Task: estimate the LDA result for hexagonal Os7 Re1 (#187).
Answer: calculated E_g 0.00 eV

Q: What does PBEsol give for rhombohedral As2 Ga1 Sb1 (#166)?
A: The minimum optical phonon frequency ω_min at the Γ point (imaginary modes negative) is 65.16 cm-1.

Task: estimate the rVV10 result for orthorhombic C1 O2 (#62).
Answer: cell volume per atom 14.0 Å³/atom
In the lab, C1 O2 (Pa-3) shows a volume of 14.82 Å³/atom (150 K, diffraction).

Q: What does HSE06+BSE give for monoclinic Al1 B2 Ga1 N4 (#8)?
A: The BSE refractive index at 589 nm is 2.299.

Q: What does optB88-vdW give for TiNi2Pb (Fm-3m) (on the lattice of TiNi2Sn)?
A: The density of states N(E) averaged over approximately E_F ± 0.2 eV is 0.636 states/eV per atom, the average v_F is 3.312 10⁵ m/s and the highest spin magnetic moment among all atomic sites is 0.000 μ_B.

Q: What does HISS give for tetragonal Si1 Ta1 Ti1 (#139) (remark: without LO-TO splitting)?
A: The highest optical phonon frequency at Γ is 441 cm-1.

Task: estimate the PBEsol result for HfNbC (R3m).
Answer: cell volume per atom 14.8 Å³/atom

Task: estimate the PBEsol result for rock-salt ScN (Fm-3m).
Answer: density of states N(E) averaged over approximately E_F ± 0.2 eV 0.030 states/eV per atom

Task: estimate the mBEEF result for rhombohedral Cd2 Fe3 Si1 (#166) (+2.4% biaxial strain in the (0001) plane, other dimensions held).
Answer: density of states N(E) averaged over approximately E_F ± 0.2 eV 0.459 states/eV per atom, spin polarization P close to the Fermi level -32.39 %, highest spin magnetic moment among all atomic sites 2.646 μ_B and mean biaxial stress (tension positive) 5.505 GPa

Q: What does r2SCAN+D3(BJ) give for Th3Te3H3IBr2 (Cm)?
A: The ρ_calc is 6.935 g/cc, the average nearest-neighbor distance ⟨d_NN⟩ is 2.738 Å, the a-axis lattice constant is 7.150 Å, the b is 12.38 Å, the unit-cell edge length c is 7.771 Å and the lattice parameter β (conventional cell) is 107.7 degrees.

Task: estimate the MACE-MPA-0 (machine-learned potential) result for trigonal ordered Mg0.5Zn0.5O (#156).
Answer: energy difference ΔE with respect to the P4/mmm phase -29.46 meV per atom

Task: estimate the PBEsol result for orthorhombic Ag1 Ca6 Pt1 (#38).
Answer: cell volume per atom 31.0 Å³/atom

Q: What does PBEsol+DMFT give for trigonal Mo5 Ta4 (#164)?
A: The largest screened d-shell local moment in the paramagnetic phase is 0.055 μ_B, the largest instantaneous d-shell magnetic moment is 1.745 μ_B and the quasiparticle mass renormalization is 1.054.

Task: estimate the r2SCAN result for triclinic Br4 Ca1 Cl2 Li2 Mg1 (#1) (-2% uniaxial strain along [010]).
Answer: cell volume per atom 24.6 Å³/atom

Task: estimate the optB88-vdW result for rhombohedral Ge1 Ir3 Sr2 (#166).
Answer: cell volume per atom 19.6 Å³/atom

Task: estimate the r2SCAN result for tetragonal Bi1 O4 Y1 (#141) (remark: doubtful).
Answer: harmonic average of the effective mass of holes over crystal directions 1.263 mₑ

Task: estimate the PBEsol result for MgTaIr2 (Fm-3m) (remark: without LO-TO splitting).
Answer: highest optical phonon frequency at Γ 323 cm-1

Q: What does r2SCAN give for hexagonal Al3 Cu2 Ni1 Zr3 (#189)?
A: The ρ_ab (phonon-limited, 300 K) is 122.5 uOhm cm, the phonon contribution to the c-axis resistivity at 300 K is 28.70 uOhm cm, the dimensionless electron–phonon coupling λ_el-ph is 0.277 and the average distance an electron travels between collisions at 300 K is 4.851 nm.

Task: estimate the r2SCAN+D3(BJ) result for tetragonal O4 V1 Y1 (#141).
Answer: cell volume per atom 13.2 Å³/atom
When it is measured, the volume is 13.28 Å³/atom (diffraction).

Q: What does PBEsol give for Cs2LiInCl6 (P-3m1) (remark: without LO-TO splitting)?
A: The highest optical phonon frequency at Γ is 341 cm-1.
Experimentally, Cs2LiInCl6 (R-3m) has a highest zone-centre phonon of 321 cm⁻¹ (powder, Raman).

Q: What does PBEsol+D3 give for monoclinic Cl1 H1 K2 O1 (#11) (+1% uniaxial strain along [001])?
A: The E_strain is 0.212 meV per atom and the applied uniaxial stress (σ > 0 for tension) is 0.341 GPa.

Q: What does r2SCAN give for hexagonal Cu1 Ga3 Ge2 Mg3 (#189)?
A: The cell volume per atom is 17.3 Å³/atom.

Q: What does rMS-RPBEl give for Mg3TiRh4 (R-3m)?
A: The density of states N(E) averaged over approximately E_F ± 0.2 eV is 0.409 states/eV per atom.

Task: estimate the PBEsol result for orthorhombic C4 Ca1 Y1 (#65).
Answer: cell volume per atom 14.1 Å³/atom

Q: What does mBJ give for cubic K1 Na1 O6 Ta2 (#225) (remark: doubtful)?
A: The harmonic average of the effective mass of holes over crystal directions is 1.778 mₑ.

Q: What does LDA give for SnPbTi2O6 (I4mm) (remark: doubtful: it relaxed to a cell whose proportions differ from the given one's by over 8%)?
A: The ΔE_f is -2.63 eV/atom.

Task: estimate the LAK result for MgTe (Fm-3m).
Answer: calculated E_g (direct) 2.695 eV
Experimentally, MgTe (F-43m) has a band gap of 3.5 eV (quoted in the Experimental column of Table 1).

Task: estimate the r2SCAN result for tetragonal Ag2 Hf1 Li1 Na1 S4 (#111) (+1% biaxial strain in the (001) plane).
Answer: minimum optical phonon frequency ω_min at the Γ point (imaginary modes negative) 38.71 cm-1, mean electronic dielectric constant ε_∞ 4.058, mean long-wavelength refractive index 2.014 and optical anisotropy Δn (n_e − n_o) -0.180

Q: What does MACE-MPA-0 (machine-learned potential) give for CuAlGaO4 (Imma)?
A: The cell volume per atom is 10.2 Å³/atom.

Task: estimate the HSE06 result for tetragonal Al1 In1 Li2 Se4 (#82).
Answer: maximum phonon frequency at Γ (simulation cell) 361.8 cm-1

Q: What does HISS give for orthorhombic Ba1 Hg1 Sb2 Sr1 (#36)?
A: The calculated E_g (direct) is 0.768 eV.

Q: What does LDA give for 2H-Si (+0.5% uniaxial strain along [0001])?
A: The cell volume per atom is 19.7 Å³/atom.
In the lab, unstrained Si (Fd-3m) shows a volume of 20.02 Å³/atom (diffraction).